At the PET-OMat-S (machine-learned potential) level, tetragonal AgPtCuAl<sub>5</sub> [P4mm] shows an average volume per atom of 15.3 A^3/atom.

According to PET-OMat-S+D3(BJ) (machine-learned potential), monoclinic silyl fluoride (SiH<sub>3</sub>F) [P2<sub>1</sub>/c] has an average volume per atom of 13.4 A^3/atom.

At the GGA-PBEsol level, rhombohedral CsTaH<sub>6</sub> [R-3] shows an E<sub>form</sub> of 0.51 eV/atom.

According to r²SCAN, tetragonal Ti<sub>6</sub>ZnSn [P4/mmm] (-1.5% equibiaxial strain in (001)) has a strain along the (001) plane normal of 1.591 %.

At the HSE level, a nanosheet of InSiTe<sub>3</sub> (biaxially strained in plane by +3%) shows a calculated band gap of 1.43 eV.

At the GGA-PBEsol level, Mg2Pt4B [Cmmm] (at 6 GPa) shows an average volume per atom of 14.3 A^3/atom.

According to GGA-PBEsol, hexagonal tricobalt nitride (Co<sub>3</sub>N) [P6<sub>3</sub>22] (NM calculation) has an electronic density of states near the Fermi level (within about 0.2 eV) of 1.694 states/eV per atom and an energy relative to the ferromagnetically initialized state of 29.83 meV per Co atom.

At the EAM (force field) level, rhombohedral Ta<sub>7</sub>Pt<sub>6</sub> [R-3m] shows a B<sub>0</sub> of 179 GPa.

According to HSE, tetragonal Fe<sub>2</sub>Pt<sub>5</sub>Zn [I4/mmm] (↑↓↑↓ spin stacking of (001) planes) has a calculated band gap of 0.00 eV.

At the r²SCAN level, CuPd5 [R32] shows an electronic density of states near the Fermi level (within about 0.2 eV) of 1.810 states/eV per atom.

At the PET-OMat-S (machine-learned potential) level, hexagonal Lu<sub>3</sub>NiGa<sub>2</sub>Zn<sub>3</sub> [P-62m] shows an average volume per atom of 18.4 A^3/atom.

According to GGA-PBEsol, monoclinic FeCoPtNi [P2/m] has a unit-cell edge length a of 4.343 Å, a lattice parameter b of 2.634 Å, a c of 4.401 Å, a D<sub>calc</sub> of 12.76 g/cm3, an average nearest-neighbor distance of 2.539 Å and a lattice parameter β (conventional cell) of 107.7 degrees.

According to SevenNet-l3i5 (machine-learned potential), orthorhombic palladium disulfide (PdS<sub>2</sub>) [Pnnm] (+3.6% equibiaxial strain in (100)) has an average volume per atom of 18.6 A^3/atom. In the lab, unstrained PdS2 (Pbca) shows a volume of 18.99 Å³/atom (diffraction).

At the r²SCAN level, orthorhombic Ta<sub>3</sub>W<sub>13</sub> [Amm2] shows an electronic density of states near the Fermi level (within about 0.4 eV) of 0.362 states/eV per atom.

At the optB86b-vdW level, cubic MgNi<sub>2</sub>Ga [Pm-3m] (remark: doubtful: it includes the strain energy of another functional's geometry) shows an E<sub>form</sub> of -0.34 eV/atom.

According to GAM, monoclinic ZrW<sub>2</sub>MoSe<sub>3</sub>S<sub>5</sub> [Pm] (uniaxial [100] strain of -0.5%) has an electronic density of states near the Fermi level (within about 0.4 eV) of 0.301 states/eV per atom.

According to r²SCAN, tetragonal barium magnesium tungstate (Ba<sub>2</sub>MgWO<sub>6</sub>) [I4/mmm] has an average volume per atom of 13.4 A^3/atom. Experiment gives Ba2MgWO6 (Fm-3m) a volume of 13.35 Å³/atom (diffraction).

According to r²SCAN, orthorhombic Cr<sub>2</sub>CoB<sub>2</sub> [Immm] has a D<sub>calc</sub> of 7.123 g/cm3, an average nearest-neighbor distance of 1.967 Å, a unit-cell edge length a of 3.008 Å, a lattice parameter b of 4.343 Å, a c of 6.585 Å and a mean Cr-site bond distance (CN = 15) of 2.468 Å.

According to r2SCAN+rVV10, In3GaN3Sb [P3m1] (+1.5% uniaxial strain along [0001]) has an average volume per atom of 18.6 A^3/atom.

At the DFT-LDA level, tetragonal Fe<sub>2</sub>Co<sub>5</sub>Ni [I4/mmm] (uniaxial [001] strain of -3%, laterally clamped) shows an electronic density of states near the Fermi level (within about 0.2 eV) of 1.485 states/eV per atom, a spin polarisation in the vicinity of the Fermi level of 0.81 %, a largest local magnetic moment (spin contribution) of 2.190 Bohr magnetons, a magneto-crystalline anisotropy energy per atom (positive values indicate an easy axis) of -0.037 meV/atom, a magnetocrystalline anisotropy energy density (positive for an easy axis) of -0.599 MJ/m³ and a local orbital moment on the most magnetic species of 0.047 Bohr magnetons.

According to CHGNet 0.3.0+D3(BJ) (machine-learned potential), orthorhombic iron disilicide (FeSi<sub>2</sub>) [Cmce] (-3% equibiaxial strain in (010)) has an average volume per atom of 11.8 A^3/atom. In the lab, unstrained FeSi2 (Cmce) shows a volume of 12.54 Å³/atom (diffraction).

According to GGA-PBEsol, orthorhombic RhAgCu<sub>5</sub>Al [Pmm2] has an E<sub>form</sub> of -0.03 eV/atom.

According to EV93, K6Na6BiP3 [Cm] has an electron effective mass of 0.12 m_0.

At the r2SCAN+D3(BJ) level, orthorhombic CBr<sub>2</sub>Se<sub>4</sub> [Pna2<sub>1</sub>] (at a pressure of 1.5 GPa) shows a calculated band gap of 1.47 eV.